Calculated properties

| crystal | space group | system | measured | functional | cell volume per atom [Å3/atom] |
|---|---|---|---|---|---|
| copper indium oxide | P3m1 | at 4 GPa | CuInO2 (R-3m) at ambient pressure: volume 13.60 Å³/atom (diffraction) | PBE | 13.8 |
| Zr2CaBaO6 | P4/mmm | - | - | PBE | 14.7 |
| Mg3ZnO4 | Pm-3m | - | - | r2SCAN | 9.4 |
| Rh2O3 | R-3c | +3% biaxial strain in the (0001) plane | - | PET-OMat-S (machine-learned potential) | 11.1 |
| Al2Ta3Nb3 | Pmm2 | - | - | PBE | 17.6 |
| double perovskite Ba2ScTaO6 | Fm-3m | - | - | PET-OMAD-S+D3(BJ) (machine-learned potential) | 13.5 |
| WTaS4 | P-6m2 | - | - | LDA | 17.7 |
| Cr2ZnSe4 | Fd-3m | -2.4% uniaxial strain along [111] | - | SevenNet-0 (machine-learned potential) | 21.1 |
| NaMnTaO4 | P4122 | - | - | PBE+U | 13.1 |
| TiHfSi2 | Pmc21 | +1.5% biaxial strain in the (001) plane | - | PBE | 16.4 |
| HfGeSi | F222 | - | - | r2SCAN | 16.8 |
| B2 MgAg | Pm-3m | +0.75% biaxial strain in the (111) plane | unstrained MgAg (Pm-3m): volume 17.64 Å³/atom (diffraction) | EAM (force field) | 19.9 |